Simulation summary

| compound | space group | case | measured | method | remark | result |
|---|---|---|---|---|---|---|
| KHg$_4$BiAs$_2$ | P4mm | - | - | DFT-PBEsol | - | density 9.186 g/cm³; mean distance to the nearest neighbour 2.914 Å; lattice constant a 5.281 Å; mean distance from Bi to its 5 nearest neighbours 2.949 Å; mean distance from As to its 5 nearest neighbours 2.863 Å |
| NaO$_2$Cl(100) slab | C2/c | 8.7 Å slab | - | TASK | - | theoretical band gap 3.94 eV |
| Hf2N2O | P21/m | (010) surface, 3.4 Å film | - | DFT (LDA) | doubtful: it includes the strain energy of another functional's geometry | surface energy 1.58 J/m² |
| BaHCl | P4/nmm | - | - | vdW-DF2 | - | elastic constant C44 17.95 GPa; Poisson's ratio (Hill average) 0.277; longitudinal speed of sound in a polycrystal 3.873 km/s; transverse speed of sound in a polycrystal 2.152 km/s; elastic Debye temperature 245.2 K |
| Pd$_5$Sn$_7$ | I4mm | neutral O interstitial, 36-atom host supercell, Sn-rich regime | - | MACE-MPA-0 (machine-learned potential) | - | defect formation energy -1.25 eV |
| hexagonal Sb$_2$Te | P$\bar{3}$m1 | In substituting for Sb (site 2 of 3), 1/24 substitution | - | DFT-HSE06 | - | density of states within about 0.4 eV of the Fermi level 0.135 states/eV per atom |
| WPd$_4$(10$\bar{1}$1) slab | R$\bar{3}$m | 4.8 Å slab | - | DFT-r2SCAN | - | density of states within about 0.2 eV of the Fermi level 1.198 states/eV per atom |
| SiS$_2$ | - | Ga substituting for Si in a sheet, 4.17% Ga substitution | - | DFT-r2SCAN | - | work function 6.64 eV |
| HfSi$_2$C$_3$(100) slab | Imm2 | 4.8 Å slab | - | r2SCAN+D3(BJ) | - | theoretical band gap 0.15 eV |
| CaLaCuSe$_2$Te | Cmcm | Pb substituting for Cu, 1/6 substitution | - | DFT-PBEsol | - | substitution energy 2.24 eV |
| Mg$_2$Al$_2$S$_2$Se$_3$ | - | neutral Se vacancy (6-fold site) in a sheet, 36-atom supercell | - | DFT-HSE06 | - | theoretical widest gap near the Fermi level 1.339 eV; theoretical gap between filled and empty levels 0.344 eV |
| TlCrC$_2$O$_6$ | R$\bar{3}$ | - | - | vdW-DF-C09 | - | largest spin moment on one atom 2.764 μB |
| hexagonal CsVCl3 | P63/mmc | (11-20) surface, 7.2 Å film | - | DFT-PBEsol | not the ground state | net moment 0.45 μB per atom |
| RhNiCu$_4$ | P4/mmm | - | - | DFT-PBEsol | - | lattice constant a 2.569 Å; lattice constant c 10.53 Å; density 9.935 g/cm³; mean distance to the nearest neighbour 2.494 Å; mean distance from Rh to its 12 nearest neighbours 2.598 Å |
| Y$_5$ScN$_6$ | C2/m | Hf substituting for Y (site 3 of 3), 1/15 substitution | - | DFT-HSE06 | doubtful: it includes the strain energy of another functional's geometry | substitution energy -0.59 eV |
| VRh(100) slab | Cmmm | 11.5 Å slab | - | BEEF-vdW | - | density of states within about 0.2 eV of the Fermi level 1.237 states/eV per atom |
| Sc$_4$Ir$_2$Si(0001) slab | R$\bar{3}$m | 14.6 Å slab | - | DFT-r2SCAN | - | mean distance to the nearest neighbour 2.728 Å; distance between the film's outermost nuclei 12.96 Å; shortest distance between two atoms 2.693 Å |
| V2NiPt3Si6 | Fmm2 | - | - | PET-OMat-S (machine-learned potential) | - | bulk modulus 156 GPa |
| Zr$_4$RuPd | P4/mmm | neutral Pd vacancy, 24-atom supercell | - | HSE03 | - | density of states within about 0.4 eV of the Fermi level 0.706 states/eV per atom |
| V$_4$Ru$_4$Ni$_5$(100) slab | I4/m | 4.6 Å slab | - | DFT-HSE06 | doubtful: it includes the strain energy of another functional's geometry | surface energy 2.95 J/m² |
| MnGaGe | P4/nmm | - | net moment 0.553 μB/atom (at 4.2 K, from the saturation magnetisation) | PBEsol+SOC | - | net moment 0.75 μB per atom |
| Ba$_2$Zr$_3$O$_8$ | C2/m | - | - | DFT-PBEsol | - | lowest optical phonon at the zone centre (negative if imaginary) 94.40 cm⁻¹ |
| Y$_5$As$_3$ | P$\bar{3}$1m | Pb substituting for As, 1/18 substitution | - | r2SCAN+SOC | doubtful: it includes the strain energy of another functional's geometry | substitution energy 1.72 eV |
| Y$_2$ZrO$_5$ | C2/c | neutral O vacancy (site 2 of 3), relative to the pure elements, supercell of 32 atoms | - | r2SCAN+D3(BJ) | - | defect formation energy 7.11 eV |
| Zr$_2$TiS$_4$Se$_2$ | Cm | neutral S vacancy (site 4 of 4), 36-atom supercell | - | HLE16 | - | theoretical widest gap near the Fermi level 0.483 eV; theoretical gap between filled and empty levels 0.076 eV |
| HfNb$_2$Zr$_3$GeSi$_2$ | Amm2 | - | - | PBEsol+DMFT | - | theoretical band gap 0.00 eV |
| MgMn$_2$Cl$_6$ | C2/m | neutral Cu interstitial, 36-atom supercell | - | DFT-HSE06 | not the ground state | theoretical widest gap near the Fermi level 3.660 eV; theoretical gap between filled and empty levels 0.450 eV; net spin moment of the cell 39 μB; largest spin moment on one atom 4.601 μB |
| Co$_2$S$_{25}$ | P1 | dopants on mutually distant sites | - | rVV10 | - | theoretical gap between filled and empty levels 0.110 eV |
| elpasolite-type K$_2$LiFeF$_6$ | - | - | - | DFT-HSE06 | - | theoretical widest gap near the Fermi level 4.995 eV; theoretical gap between filled and empty levels 4.995 eV; largest spin moment on one atom 4.333 μB |
| Zr$_4$NbPd$_3$ | - | (110) thin film, ~7 Å thick, outermost Pd replaced by Pt | - | mBEEF | - | density of states within about 0.2 eV of the Fermi level 1.296 states/eV per atom |
| NbV4B6 | Cmmm | Mo substituting for V (site 2 of 2), 1 in 16 | - | DFT-HSE06 | - | density of states within about 0.4 eV of the Fermi level 0.283 states/eV per atom |
| HfTiMoCu | P4mm | - | - | DFT-PBEsol | without LO-TO splitting | top optical phonon 277 cm⁻¹ |